DFT results

We ran PBEsol on AlNi4Y2Si3 (P-4m2) and found that its cell volume per atom is 14.8 Å3/atom. We ran PET-OMat-S (machine-learned potential) on Mn5Pb3S8 (P3m1) (remark: not the ground state) and found that its cell volume per atom is 26.6 Å3/atom. When fergusonite LuNbO4 (C2/c) is calculated with PBEsol, the cell volume per atom is 11.7 Å3/atom. We ran optPBE-vdW on Al3Ni5 (P3m1) (spin polarization neglected) and found that its cell volume per atom is 12.5 Å3/atom. When PbSn4Se5 (C2/m) is calculated with PBEsol, the cell volume per atom is 26.7 Å3/atom. When Sn3Ti2S5Se5 (Cm) (+3% (001) biaxial strain) is calculated with r²SCAN+D3(BJ), the cell volume per atom is 24.1 Å3/atom. We ran r2SCAN on AgWBa2O6 (C2/m) and found that its cell volume per atom is 14.7 Å3/atom. We ran r2SCAN on PdCoSi2 (Pmc2_1) and found that its cell volume per atom is 13.0 Å3/atom. When Al2CuIr (Cmme) (1.5 GPa) is calculated with HSE12s+SOC, the cell volume per atom is 13.1 Å3/atom. When YNiSb (F-43m) is calculated with SevenNet-0 (machine-learned potential), the cell volume per atom is 21.5 Å3/atom. In the lab, it shows a volume of 20.96 Å³/atom (diffraction). When In4AuNiLa12 (P-62m) is calculated with PBEsol, the cell volume per atom is 29.8 Å3/atom. When PtNiNb6 (Pm-3) is calculated with r2SCAN, the cell volume per atom is 16.8 Å3/atom. When Fe2MnTi3 (P4/mmm) is calculated with PBEsol, the cell volume per atom is 12.6 Å3/atom. We ran PBEsol on AgPd2Ca2 (C2/c) and found that its cell volume per atom is 21.0 Å3/atom. We ran r2SCAN on Tl2MgCl2I2 (I4/mmm) (at 1.5 GPa) and found that its cell volume per atom is 30.2 Å3/atom. When Nb6Si2BC (C2/m) is calculated with PET-OMat-S (machine-learned potential), the cell volume per atom is 14.9 Å3/atom. We ran MS-B86bl on 6H-SiC (P63mc) (started as P63mc (form 1)) and found that its cell volume per atom is 10.5 Å3/atom. Experimentally, it has a volume of 10.36 Å³/atom (6-layer polytype, diffraction). We ran PET-OMAD-S (machine-learned potential) on Sr4GeSeCl2 (P2/m) and found that its cell volume per atom is 30.5 Å3/atom. We ran r2SCAN on Nb2BiKO6 (I-42m) and found that its cell volume per atom is 13.0 Å3/atom. We ran PET-OMat-S (machine-learned potential) on AgInS (R-3m) and found that its cell volume per atom is 25.8 Å3/atom. When GeSi5 (C222) (+1.5% biaxial strain in the (001) plane) is calculated with PBEsol, the cell volume per atom is 20.8 Å3/atom. When NbTaN2 (P-3m1) (+1.5% (11-20) biaxial strain) is calculated with PET-OMat-S (machine-learned potential), the cell volume per atom is 11.2 Å3/atom. When IrCa2O4 (I4/mmm) is calculated with r2SCAN, the cell volume per atom is 12.7 Å3/atom. In the lab, IrCa2O4 (P-62m) shows a volume of 11.70 Å³/atom (diffraction). When TiVCrN3 (P3m1) is calculated with SOGGA11 (remark: not the ground state), the cell volume per atom is 9.0 Å3/atom. We ran LDA on IrSr2 (C2/m) and found that its cell volume per atom is 28.9 Å3/atom. We ran r²SCAN+D3(BJ)-ATM on TaSn2 (P6422) and found that its cell volume per atom is 20.3 Å3/atom. Measurements on TaSn2 (Fddd) find a volume of 22.04 Å³/atom (diffraction). We ran r2SCAN on antifluorite Li2S (Fm-3m) and found that its cell volume per atom is 15.5 Å3/atom. In experiments on it, the volume is 15.62 Å³/atom (diffraction). We ran optB88-vdW on Sb3S2 (I4/mmm) and found that its cell volume per atom is 25.9 Å3/atom. We ran r2SCAN on BiCuS2 (R-3m) and found that its cell volume per atom is 19.8 Å3/atom. Experimentally, BiCuS2 (Pnma) has a volume of 21.81 Å³/atom (diffraction). When Pb2Zn2KRb3 (Pm) (-2.25% (001) biaxial strain) is calculated with PET-OMAD-S (machine-learned potential), the cell volume per atom is 38.2 Å3/atom. We ran PBEsol on Fe6HfGe6 (P6/mmm) and found that its cell volume per atom is 13.1 Å3/atom. Experimentally, it has a volume of 13.47 Å³/atom (diffraction). When Cr2Ti2C3N (R-3m) is calculated with MACE-MPA-0 (machine-learned potential), the cell volume per atom is 8.9 Å3/atom.